Compound, Space group, Case, Functional, Remark, Theoretical band gap in the cell [eV], observed
In2MgTe4, I-4, "light: 520, lifetime: 1, gap: G0W0, bands: semilocal", "G0W0@r2SCAN, with r2SCAN's spin-orbit correction", -, 2.10, -
Mg2O4Pb, Pmma, "light: lamp, lifetime: 1, gap: G0W0, bands: semilocal", "G0W0@r2SCAN, with r2SCAN's spin-orbit correction", -, 2.21, -
Bi2Sr4Te, I-42d, "light: sun, lifetime: 1, gap: HSE06, bands: semilocal", "HSE06, with r2SCAN's spin-orbit correction", -, 1.10, -
CdGeN2, I-42d, "light: 520, lifetime: 1, gap: HSE06, bands: semilocal", "HSE06, with r2SCAN's spin-orbit correction", -, 2.07, -
Al4As11Ga7, P3m1, -, "HSE06, with r2SCAN's spin-orbit correction", -, 1.50, -
S2Sb2Se, Pnma, "light: 638, lifetime: 1, gap: HSE06, bands: semilocal", "HSE06, with r2SCAN's spin-orbit correction", -, 1.34, "S2Sb2Se (alloy, Pnma): band gap = 1.42 eV (film, optical transmission)"
Al6Cu5LiTe12, C2, "light: 520, lifetime: 1, gap: HSE06, bands: semilocal, shift: 0.12", "HSE06, with r2SCAN's spin-orbit correction and a shift set by hand", with an input set by hand, 2.30, -
Ga4AlAs5, I-4, -, "HSE06, with r2SCAN's spin-orbit correction", -, 1.56, "Al0.2Ga0.8As (alloy, F-43m): band gap = 1.7 eV (film, host layers of quantum well solar cell)"
Sr4PbTe4Se, R3m, "light: 520, lifetime: 1, gap: HSE06, bands: semilocal", "HSE06, with r2SCAN's spin-orbit correction", -, 1.72, -
ClI2Sb, P-1, "light: 405, lifetime: 1, gap: HSE06, bands: semilocal", "HSE06, with r2SCAN's spin-orbit correction", -, 2.61, -
CdSe2TeZn2, Cc, -, "HSE06, with r2SCAN's spin-orbit correction", -, 1.78, -